DFT results

cubic Fe3Nb in Pm-3m by PBEsol => volume 11.9 Å³ per atom
InAlBSb3 in P1, Cm order with 71% unlike pairs by LDA => density of states within about 0.4 eV of the Fermi level 0.057 states/eV per atom
tetragonal AgCuGeHgS4 in I-4, -1% uniaxial deformation along [100] by HSE06 => lattice constant c 11.05 Å, density 5.505 g/cm³, mean distance to the nearest neighbour 2.328 Å, shortest distance from S to its first shell of neighbours 2.235 Å, longest distance from S to its first shell of neighbours 2.581 Å, mean transverse strain 0.392 %
NiFe2Se4 in C2/m by HSE06 (remark: doubtful) => computed band gap 0.00 eV
orthorhombic GaOSc3 in Pmmm by MACE-MPA-0 (machine-learned potential) => energy relative to the Pm-3m structure 105.8 meV/atom
monoclinic C10H10Cl4N2Pt in C2/m by LDA (remark: doubtful) => hole mass (harmonic mean over directions) 4.441 m_e
orthorhombic GeMo in Pnma by AM05 (remark: doubtful: it includes the strain energy of another functional's geometry) => formation energy -0.09 eV per atom
Fe3Rh4Si in I4/mmm by HISS => computed band gap 0.00 eV
cubic FeGaRhZr in F-43m by vdW-DF3-opt1 => volume 14.4 Å³ per atom
tetragonal MoO8Ti2Zr in P422, external pressure of 4.5 GPa by SCAN => magnetic moment 0.17 μB per atom
trigonal Hg3S4Te2Zn3 in P3m1 by B3PW91 => computed smallest direct gap 0.252 eV
Ba2FePbO6 in Fm-3m by CHGNet 0.3.0 (machine-learned potential) (remark: not the ground state) => shear modulus (Hill average) 34.66 GPa, Young's modulus (Hill average) 93.50 GPa, Poisson's ratio (Hill average) 0.349, longitudinal speed of sound in a polycrystal 4.568 km/s, transverse speed of sound in a polycrystal 2.201 km/s, elastic Debye temperature 300.6 K
CuAl2-type iron digermanide, +1% uniaxial deformation along [100] by PBEsol => spin polarisation near the Fermi level -23.09 %, largest spin moment on one atom 1.190 μB, energy relative to the unstrained cell 1.142 meV/atom, uniaxial stress, positive in tension 2.750 GPa; vs experiment: unstrained FeGe2 (I4/mcm): ordered moment = 1.2 μB (for Fe)
Cu4Sb4Se3STe4 in Pm, -3% biaxial strain in the (001) plane by rev-vdW-DF2 => volume 24.7 Å³ per atom
purple plague (AuAl2) in Fm-3m, +2% uniaxial strain along [110], other dimensions held by PBEsol => computed band gap 0.00 eV; vs experiment: unstrained AuAl2 (Fm-3m): band gap = 0 eV (a metal, no gap)
monoclinic Au5Ni in C2/m by r2SCAN => density of states within about 0.2 eV of the Fermi level 0.419 states/eV per atom